First-principles data

[rev-vdW-DF2] F (No. 87), under 8 GPa pressure: direction-averaged hole mass mh (harmonic mean) = 3.483 m_0
[DFT (r2SCAN)] TiCu5Au4 (C2/m): D(E) averaged from about 0.2 eV below to about 0.2 eV above EF = 0.365 states/eV per atom
[optPBE-vdW] C6H11Cl3O2 (P21/c), at 2 GPa: volume = 9.3 Å³ per atom; vs expt.: C6H11Cl3O2 (P21/c) at ambient pressure: volume = 11.32 Å³/atom (223 K, diffraction)
[DFT (PBEsol)] Mg3HgSSe3 (Pm) (remark: without LO-TO splitting): highest optical phonon frequency at Γ = 323 cm⁻¹